Calculated properties

When ZrSiO<sub>4</sub> (No. 216) is calculated with PW91, the formation energy per atom is -3.0 eV per atom. When ZrSiO4 (I41/amd) is measured, the formation enthalpy is -2024 kJ/mol, or -3.496 eV/atom (298 K, NIST-JANAF thermochemical tables). When cubic Sr<sub>2</sub>CaWO<sub>6</sub> is calculated with PBE (remark: doubtful: it includes the strain energy of another functional's geometry), the formation energy per atom is -2.8 eV per atom. We ran LDA on BaTaO<sub>3</sub> (No. 221) and found that its formation energy per atom is -3.3 eV per atom. We ran MACE-MPA-0 (machine-learned potential) on Al<sub>4</sub>PAsSb<sub>2</sub> (No. 40) and found that its formation energy per atom is -0.3 eV per atom. We ran PBE on Sc<sub>4</sub>Mn<sub>4</sub>Si<sub>7</sub> (No. 69) and found that its formation energy per atom is -0.7 eV per atom. We ran LDA on CsKHCl (No. 99) (remark: doubtful: it includes the strain energy of another functional's geometry) and found that its formation energy per atom is -1.2 eV per atom. We ran PW91 on ZnTlScO<sub>4</sub> (No. 160) and found that its formation energy per atom is -2.0 eV per atom. We ran PBEsol on Sc<sub>3</sub>InN<sub>4</sub> (No. 12) and found that its formation energy per atom is -1.5 eV per atom. When LuTlTe2 (I4/mcm) is calculated with PBE, the formation energy per atom is -0.8 eV per atom. When B<sub>2</sub>NAs (No. 12) is calculated with PET-MAD-S 1.6 (machine-learned potential) (remark: doubtful: it includes the strain energy of another functional's geometry), the formation energy per atom is 0.0 eV per atom. We ran LDA on Hf3Zr3C4 (P3m1) (remark: doubtful: it includes the strain energy of another functional's geometry) and found that its formation energy per atom is -0.8 eV per atom. When TaCoCuAl (No. 99) is calculated with PBEsol (remark: doubtful: it includes the strain energy of another functional's geometry), the formation energy per atom is -0.3 eV per atom. We ran SevenNet-l3i5 (machine-learned potential) on MgInCH (No. 123) and found that its formation energy per atom is 0.5 eV per atom. When Ta<sub>4</sub>AlGeC<sub>2</sub> (No. 187) is calculated with AM05, the formation energy per atom is -0.5 eV per atom. When Cs<sub>4</sub>SnS<sub>4</sub> (No. 215) is calculated with revPBE, the formation energy per atom is -1.0 eV per atom. When Cu<sub>3</sub>Sn (No. 194) is calculated with rSCAN (remark: doubtful: it includes the strain energy of another functional's geometry), the formation energy per atom is 0.0 eV per atom. In the lab, Cu3Sn (phase not stated) shows a formation enthalpy of -8 kcal/mol (298 K). When Li2PbRbSe4 (I4mm) is calculated with LDA, the formation energy per atom is -0.8 eV per atom. We ran rSCAN on Sn<sub>2</sub>Pb<sub>5</sub>Si (No. 156) (remark: doubtful: it includes the strain energy of another functional's geometry) and found that its formation energy per atom is 0.3 eV per atom. We ran r²SCAN+D3(BJ) on MoWSe<sub>4</sub> (No. 164) and found that its formation energy per atom is -0.7 eV per atom. When MoPdGe (No. 129) is calculated with PW91, the formation energy per atom is -0.1 eV per atom. When LiNbO3-type ZnGeO<sub>3</sub> (No. 161) is calculated with SevenNet-l3i5 (machine-learned potential), the formation energy per atom is -1.5 eV per atom. We ran PBE+D3(BJ) on K<sub>2</sub>CaH<sub>2</sub>Br<sub>2</sub> (No. 123) and found that its formation energy per atom is -1.3 eV per atom. We ran optB86b-vdW on C40 VSi<sub>2</sub> (remark: doubtful: it includes the strain energy of another functional's geometry) and found that its formation energy per atom is -0.5 eV per atom. When it is measured, the formation enthalpy is -125.6 kJ/mol (hexagonal). We ran LDA on Sc<sub>5</sub>SbSe<sub>4</sub>Te<sub>5</sub> (No. 8) and found that its formation energy per atom is -1.2 eV per atom.